compound & space group & case & experiment & functional & remark & top zone-centre optical mode [1/cm] \\
\hline
CuIrNi2Al4 & Pmm2 & - & - & MACE-MPA-0 (machine-learned potential) & without LO-TO splitting & 353 \\
Cu$_{2}$CdSiSe$_{2}$Te$_{2}$ & Fmm2 & - & - & r²SCAN & without LO-TO splitting & 376 \\
Zr4CSb2P & P-3m1 & - & - & HSE06 & without LO-TO splitting & 462 \\
Ca4AsSbO & I4mm & - & - & LDA & without LO-TO splitting & 402 \\
Ba$_{2}$H$_{3}$Br & P$\bar{3}$m1 & +4.5% shear strain between [11-20] and [1-100] & - & PBEsol & without LO-TO splitting & 913 \\
marcasite FeS$_{2}$ & Pnnm & +0.75% biaxial strain in the (001) plane & unstrained FeS2 (Pnnm): highest zone-centre phonon 455 cm⁻¹ (Raman scattering) & PBEsol & without LO-TO splitting & 471 \\
Sc2CdO4 & R3m & - & - & PBEsol & without LO-TO splitting & 608 \\
KCd$_{2}$InSe$_{4}$ & I$\bar{4}$2m & +3% biaxial strain in the (001) plane, other dimensions held & - & HSE06 & doubtful: it relaxed to a cell whose proportions differ from the given one's by over 8%; without LO-TO splitting & 197 \\
Mg$_{2}$ZnSe$_{2}$Te & I$\bar{4}$m2 & on the lattice of Cd2ZnSe2Te & - & r²SCAN & without LO-TO splitting & 307 \\
Nb$_{3}$Mo$_{3}$RuIr & Pmm2 & - & - & PET-OMat-S (machine-learned potential) & without LO-TO splitting & 325 \\
YZn$_{2}$Ga$_{2}$ & I4/mmm & at 1.5 GPa & - & HSE06 & without LO-TO splitting & 266 \\
cubic SnSr6GeNF & F-43m, cubic & at the lattice parameters of Sr6SnPbNF & - & PBEsol & without LO-TO splitting & 375 \\
Pt$_{3}$Al & Pm$\bar{3}$m & -3.6% biaxial strain in the (001) plane & - & PET-OMAD-S (machine-learned potential) & without LO-TO splitting & 250 \\
MgPd$_{5}$ & P$\bar{6}$2m & - & - & SevenNet-0 (machine-learned potential) & without LO-TO splitting & 206 \\
Cu$_{2}$SiO$_{4}$ & I$\bar{4}$2d & - & - & PBEsol & without LO-TO splitting & 846 \\
ordered In$_{0.6}$Ga$_{0.4}$P$_{0.8}$Sb$_{0.2}$ & Cm & +0.75% shear strain between [100] and [010] & - & r²SCAN & without LO-TO splitting & 356 \\
Ba$_{2}$TiPtO$_{6}$ & Fm$\bar{3}$m & - & - & PET-OMAD-S (machine-learned potential) & without LO-TO splitting & 730 \\
chalcopyrite MgSiN2 & I-42d & - & MgSiN2 (wurtzite-derived orthorhombic, Pna21): highest zone-centre phonon 1026 cm⁻¹ (powder, Raman) & PET-MAD-S 1.6 (machine-learned potential) & without LO-TO splitting & 879 \\
SrAgBi & I4$_{1}$md & - & - & PBEsol & without LO-TO splitting & 154 \\
TiPt$_{2}$S$_{2}$Se$_{4}$ & P3m1 & - & - & rVV10 & without LO-TO splitting & 299 \\
ordered InAs$_{0.4}$Sb$_{0.6}$ & Imm2 & - & - & PET-OMat-S (machine-learned potential) & without LO-TO splitting & 198 \\
Na2CaHfTe4 & P2/m & - & - & PET-MAD-S 1.6 (machine-learned potential) & without LO-TO splitting & 212 \\
PtNi$_{5}$ & P$\bar{6}$m2 & +1.5% biaxial strain in the (0001) plane, other dimensions held & - & PET-OMat-S (machine-learned potential) & without LO-TO splitting & 267 \\
ZnAlAsS & R3m & - & - & PET-MAD-S 1.6 (machine-learned potential) & without LO-TO splitting & 403 \\
Ti2VNi & P4/mmm & - & - & PET-OMat-S (machine-learned potential) & without LO-TO splitting & 283 \\
GaAl$_{2}$N$_{3}$ & P3m1 & +1% biaxial strain in the (0001) plane & - & PBEsol & without LO-TO splitting & 765 \\
SrLi$_{2}$SiTe$_{4}$ & I$\bar{4}$2m & +2.4% biaxial strain in the (001) plane, other dimensions held & - & r²SCAN & without LO-TO splitting & 346 \\
Au$_{2}$HgSiS$_{3}$Te & Cm & +2.25% biaxial strain in the (001) plane, other dimensions held & - & r²SCAN & without LO-TO splitting & 497 \\
Na2InGaTe4 & I-42m & - & - & r²SCAN & without LO-TO splitting & 217 \\
Pb$_{3}$Zn$_{2}$Te$_{5}$ & R3m & - & - & rVV10 & without LO-TO splitting & 181 \\
SrSnF6 & R-3m & - & - & LDA+U & without LO-TO splitting & 596 \\
MgCd3SeTe3 & P3m1 & +1.5% uniaxial strain along [11-20] & - & PBEsol & without LO-TO splitting & 260 \\